Compound & Space group & Case & Method & Remark & Result & measured \\
\hline
CuGa4Al & I4/mcm & neutral Al vacancy, 24-atom cell, from the pure elements & PET-OMat-S (machine-learned potential) & - & ΔEf 0.18 eV & - \\
Cu3MoSe4 & P-43m, no. 215 & - & HSEsol & - & electronic density of states near the Fermi level (within about 0.4 eV) 0.588 states/eV per atom & - \\
Al2PtIrMg4 & P-6m2, no. 187 & (11-20) face, slab thickness = 10.8 Å & DFT (r2SCAN) & - & theoretical Eg 0.00 eV & - \\
MnCdTl2F6 & Fm-3m, no. 225 & - & vdW-DF-cx & - & largest local spin magnetic moment μ_spin 4.525 μB & - \\
WMo4Ge10 & Fmmm & (010) surface, 8.2 Å film & DFT (r2SCAN) & - & surface energy per unit area 1.53 J/m^2 & - \\
NbCrF6 & P4/mmm, no. 123 & - & DFT (LDA) & - & magnetic moment 0.27 μB per atom & - \\
CaGeO3 perovskite & Pnma, no. 62 & palladium substituting for calcium, site fraction 1/8 & DSH & - & theoretical largest energy gap near the Fermi level 5.003 eV; theoretical ε(lowest unoccupied) − ε(highest occupied) 5.003 eV; cell spin magnetic moment 2 μB; largest local spin magnetic moment μ_spin 1.508 μB & - \\
V2Mg2O7 & C2/m, no. 12 & neutral oxygen vacancy (2-fold site), 33-atom supercell, elemental reference states & DFT-PBEsol & - & ΔEf 3.74 eV & - \\
AuIrSr4 & P4/mmm, no. 123 & - & DFT (LDA) & - & electronic density of states near the Fermi level (within about 0.2 eV) 0.242 states/eV per atom & - \\
GaTaOBr2Cl2 & P1, no. 1 & - & rev-vdW-DF2 & - & V/N 24.7 Å³ per atom & - \\
Ag3Cu & P4/nmm & (100) surface, 4.3 Å film & DFT (LDA) & doubtful: it includes the strain energy of another functional's geometry & surface energy per unit area 1.72 J/m^2 & - \\
Ca2CuO3 & Immm & (100) surface, 4.8 Å film & hybrid DFT (HSE06) & - & theoretical Eg 0.00 eV & bulk Ca2CuO3 (Immm): band gap 1.7 eV (electron spectroscopy) \\
GaNbO4 & Pnc2 & (110) surface, 8.5 Å film & hybrid DFT (HSE06) & - & mean nearest-neighbor separation 1.844 Å; distance between the top and bottom atomic planes of the slab 9.314 Å; closest atom–atom distance 1.688 Å & - \\
Co3MnB2 & Fmm2, no. 42 & - & DFT-PBEsol & - & electronic density of states near the Fermi level (within about 0.4 eV) 0.879 states/eV per atom; spin polarization around the Fermi energy -22.34 %; largest local spin magnetic moment μ_spin 2.216 μB & - \\
InAg2Ca & P63/mmc, no. 194 & - & SevenNet-l3i5 (machine-learned potential) & - & single-crystal elastic constant C44 18.46 GPa; Hill-averaged Poisson ratio 0.333; longitudinal sound velocity vl (polycrystalline) 3.425 km/s; S-wave velocity of the polycrystalline material 1.714 km/s; θD from the mean sound velocity 199.3 K & - \\
Fr4RbBr5 & Immm & (010) surface, 3.6 Å film & DFT-PBEsol & - & surface energy per unit area 0.10 J/m^2 & - \\
TiZrHf2S8 & Pm, no. 6 & two-dimensional (2D) nanosheet, number of layers: 2 & HSE06+D3 & - & theoretical Eg 1.51 eV & - \\
CaSnO3 & Cmcm & (110) surface, 9.0 Å film & mBEEF & doubtful: it includes the strain energy of another functional's geometry & surface energy per unit area 1.62 J/m^2 & - \\
V2CSi & P63/mmc, no. 194 & neutral carbon antisite on the silicon site, simulation box of 32 atoms & DFT-PBEsol & - & electronic density of states near the Fermi level (within about 0.4 eV) 0.613 states/eV per atom & - \\
Au2SnF8 & P-1, no. 2 & - & OFR2 & doubtful & hole effective mass (harmonic mean over directions) 5.867 m0 & - \\
B20 RuGe & P213, no. 198 & lithium substituting for ruthenium, site fraction 1/16 & DFT-PBEsol & - & substitutional energy -0.38 eV & - \\
ZrV2O7 & Pa-3 & Pd substituting for Zr, 1 in 4 & HSEsol & - & theoretical largest energy gap near the Fermi level 3.033 eV; theoretical ε(lowest unoccupied) − ε(highest occupied) 3.033 eV & undoped ZrV2O7 (Pa-3): optical gap 2.05 eV (ceramic, 298 K, UV-vis absorption) \\
Sc6P3As2Sb & P-1 & - & DFT-PBEsol & - & electronic density of states near the Fermi level (within about 0.4 eV) 0.189 states/eV per atom & - \\
AgLuTe2 & P-421m, no. 113 & (100) face, slab thickness = 3.4 Å & HISS & - & theoretical Eg 1.93 eV & - \\